Simulation summary

Experimentally, W2C (Pbcn) has a band gap of 0 eV (orthorhombic, metallic, no gap). With r2SCAN, we obtain for W2C (Pbcn) a calculated bandgap of 0.0 eV.
Calculations on B11 TiAg (110) (P4/nmm) (8.1 Å film) with PET-OMat-S (machine-learned potential) yield a γ_surf of 1.5 J/m².
Calculations on ZrTiVN3 (P3m1) with PBEsol yield a formation energy from the elements of -1.6 eV/atom.
With r2SCAN, we obtain for SrAgAs (11-20) (P63/mmc) (6.7 Å film) a CBM depth below vacuum of 3.9 eV.
With r2SCAN, we obtain for Ge incorporated on the As sublattice (Ge_As) (site 1 of 5) in ordered In0.8Ga0.2As (Cm) (1 in 15) a cell parameter a of 7.378 Å, a b of 4.265 Å, a cell length c of 17.57 Å, a ⟨d⟩ from the doped site to its 4 NNs of 2.596 Å and a ΔV_atom/V_atom of 0.045 %.
Calculations on Al2AsN (010) (Cm) (8.9 Å film) with PBEsol yield a γ_surf of 0.5 J/m².
As measured, AgSbTe2 (Fm-3m) has a formation enthalpy of -0.115 eV/atom (298 K, EMF). Calculations on AgSbTe2 (R-3m) with revPBE+D3(BJ) yield a formation energy from the elements of -0.1 eV/atom.
Calculations on P incorporated on the Se sublattice (P_Se) in SbSeI (Pnma) (1 in 8) with LDA (remark: doubtful) yield a total spin moment m_s of the cell of 0.001 μB and a maximum local spin moment of 0.000 μB.
With PBE, we obtain for Ga2Al2N2AsP (Pm) a cell volume per atom of 17 Å3/atom.
With r2SCAN, we obtain for a sheet of AsSbBr3I3 a cell parameter a of 7.464 Å, a b of 7.462 Å, a mean NN distance of 2.595 Å, a thickness between the outermost atoms of 3.482 Å and a mean shortest distance from Br to any other atom of 2.406 Å.
With LDA, we obtain for the (11-20) surface of α-GeTe (R3m) (8.5 Å film) an ionization potential of 4.8 eV.
As measured, Zn (P63/mmc) has a work function of 4.24 eV (average of many determinations). With PBEsol, we obtain for the (001) surface of Zn (Fm-3m) (7.7 Å film) (remark: doubtful: the k-mesh, or the interpolation on it, may be too coarse) an electron work function of 4.4 eV.
Calculations on a neutral Al-on-Ga antisite defect (Al_Ga) (site 1 of 3) in ordered Ga1.5Al0.5O3 (Cm) (30-atom cell, from the pure elements) with MACE-MPA-0 (machine-learned potential) yield a ΔE_f of -2.8 eV.
When Co (Fm-3m) is measured, the mean surface energy is 1.95 J/m² (solid-vapour, near melting point). With LDA, we obtain for dhcp Co (0001) (9.9 Å film) (remark: doubtful: it includes the strain energy of another functional's geometry) a γ_surf of 2.7 J/m².
With PBEsol, we obtain for a neutral vacancy on the Ga sublattice (V_Ga) in ordered In0.5Ga0.5Sb (Cm) (36-atom cell) a mean density of states in a window of roughly ±0.4 eV centred on E_F of 0.385 states/eV per atom.
With vdW-DF2, we obtain for a sheet of BiSbSTe2 an ionization potential of 5.4 eV.
Calculations on a slab model of the (11-20) surface of InN (about 7 Å thick, with Sc for the outermost In) with PBE yield an ionization potential of 3.5 eV.
With PBEsol, we obtain for ordered In0.5Al0.5N (11-20) (P3m1) (8.3 Å film) a CBM depth below vacuum of 4.5 eV.
Calculations on ordered Sn0.5Si0.5C (11-20) (P3m1) (5.0 Å film) with PBE yield an ionization potential of 4.8 eV.
When ZnGeN2 (Pna21) is measured, the volume is 11.40 Å³/atom (diffraction). With PBE, we obtain for β-NaFeO2-type ZnGeN2 a cell volume per atom of 12 Å3/atom.
Calculations on antifluorite Mg2Ge (111) (14.7 Å film) with MACE-MPA-0 (machine-learned potential) yield a γ_surf of 0.7 J/m².
With PBEsol, we obtain for Pd2Au (001) (Cmcm) (5.9 Å film) a mean density of states in a window of roughly ±0.2 eV centred on E_F of 1.314 states/eV per atom.
With PBEsol, we obtain for a neutral Lu-on-Ni antisite in LuNi2Si2 (I4/mmm) (under -1% of biaxial strain in the (001) plane, 25-atom cell) an avg. 1NN radial relaxation around the defect (+ outward, − inward) of 0.261 Å and a max. displacement of host atoms of 0.269 Å.
Calculations on a neutral vacancy on the Bi sublattice (V_Bi) in BiSbSeTe2 (R3m) (under +2.4% of biaxial strain in the (0001) plane, 35-atom cell) with PBE+D3(BJ) yield an avg. 1NN radial relaxation around the defect (+ outward, − inward) of 0.063 Å and a max. displacement of host atoms of 0.135 Å.